Calculations on Ge2Sc2Se5 in P-3m1 with LDA (remark: doubtful: it includes the strain energy of another functional's geometry) yield a formation energy of -1.0 eV per atom.

With B3LYP, we obtain for Ba2SnTiO6 in Amm2 a calculated minimum direct band gap of 4.130 eV.

With mBJ, we obtain for BiOF in Fddd a calculated energy gap of 4.4 eV. When BiOF (P4/nmm) is measured, the band gap is 3.4 eV.

With HSE06@PBE, we obtain for a 2D slab of Ga3Se2S (ε_biax = +1.5% in plane) a calculated energy gap of 2.4 eV.

With PBEsol, we obtain for WSiC2 in P3m1 (biaxially strained by -2.4% in the (0001) plane) an average volume per atom of 11 Å3/atom.

Calculations on hexagonal La2O2S in P-3m1 with PBE yield a lowest optical-branch frequency at the BZ center (negative for an imaginary mode) of 100.0 cm-1 and an average high-frequency dielectric constant of 5.234. Experimentally, it has an electronic permittivity of 4.67.

With PBEsol, we obtain for Hf3Si3N8 in R3 a mass per unit volume of 7.569 g/cm3, a mean nearest-neighbour distance of 1.803 Å, a lattice constant a of 9.133 Å, a c of 6.667 Å and an average of the 4 shortest interatomic distances from the Si site of 1.771 Å.

Calculations on PbHf3C2Ge2 in Cmm2 with r2SCAN yield an average volume per atom of 22 Å3/atom.

Calculations on TaHf5C4Si2 in P-3m1 with LDA yield a density of states within about 0.4 eV of the Fermi energy of 0.264 states/eV per atom.

With HSE06@PBE, we obtain for a 2D slab of Ga2S3 a conduction band minimum below the vacuum level of 5.8 eV.

With PBE+D3(BJ), we obtain for BeIBr in Ima2 (biaxially strained by -2.4% in the (001) plane) a strain energy E_s of 2.760 meV atom⁻¹ and a mean biaxial stress (tension positive) of -0.628 GPa.

With PBE, we obtain for K2TaNbO6 in R3m (biaxially strained by +2.25% in the (0001) plane) an out-of-plane strain ε_⊥ for the (0001) orientation of -0.940 %.

Calculations on Ge4S2SeTe in Pm (biaxially strained by +1% in the (001) plane) with rev-vdW-DF2 yield a strain energy E_s of 1.179 meV atom⁻¹ and a mean biaxial stress (tension positive) of 0.797 GPa.

Calculations on SrFe2PbO6 in P4/mmm (under 4 GPa pressure) with LDA yield a volumetric change of -2.145 %.

Calculations on Ba2HgGeO5 in Pmm2 with MACE-MPA-0 (machine-learned potential) yield a lowest optical-branch frequency at the BZ center (negative for an imaginary mode) of -292.7 cm-1.

With r2SCAN, we obtain for CuAu-ordered GaSb0.5As0.5 (biaxially strained by +1.5% in the (100) plane) a strain energy E_s of 4.832 meV atom⁻¹ and a mean biaxial stress (tension positive) of 1.947 GPa.

With PBEsol, we obtain for HfZrV4N6 in C2/m a density of states within about 0.4 eV of the Fermi energy of 0.567 states/eV per atom.

With LDA, we obtain for Na2SeO in P31m an average electron effective mass of 0.40 m0.

Calculations on L12 LaSn3 (+2.25% [001] uniaxial strain) with LDA (remark: without LO-TO splitting) yield an ω_max(Γ) of 149 cm-1.

With PBEsol, we obtain for Nb3CN2 in P-3m1 (biaxially strained by +1.2% in the (0001) plane) an out-of-plane strain ε_⊥ for the (0001) orientation of -1.295 %.

Calculations on low quartz (SiO2) with PBE+D4 (remark: doubtful: the differences between the cells may be largely numerical noise or rounding) yield a hole conductivity effective mass (directional harmonic mean) of 3.266 m0.

With PBEsol, we obtain for ordered In0.6Al0.4P in R3m (+2.4% [0001] uniaxial strain) a mean transverse strain ε_trans of -0.528 %.

Calculations on WRe3S4Te4 in R3m with PET-MAD-S 1.6 (machine-learned potential) yield a second-order elastic constant C44 of 30.66 GPa, an isotropic Poisson ratio (VRH) of 0.294, a longitudinal acoustic velocity (polycrystalline average) of 3.688 km/s, a transverse acoustic velocity v_T in polycrystalline form of 1.991 km/s and a Debye temperature derived from elastic moduli of 237.8 K.

Calculations on hexagonal NbB2 with PBEsol yield a lowest optical-branch frequency at the BZ center (negative for an imaginary mode) of 435.2 cm-1.